First-principles data

DFT-LDA predicts that rhombohedral Sc2InGaO6 (No. 146) has a volume of 11 Å^3/atom. WC predicts that tetragonal SnTiO3 (P4mm) has a calculated VBM–CBM gap of 0.8 eV. Experimentally, SnTiO3 (R-3) has a band gap of 1.82 eV (powder, diffuse reflectance). GGA-PBEsol gives HfSn2SiO8 (Pmmm) (+1% biaxial strain in the (001) plane) a volume of 11 Å^3/atom. WC predicts that trigonal Cd2Hg3Zn3S8 (No. 156) (remark: doubtful: it includes the strain energy of another functional's geometry) has an enthalpy of formation of -0.5 eV atom⁻¹.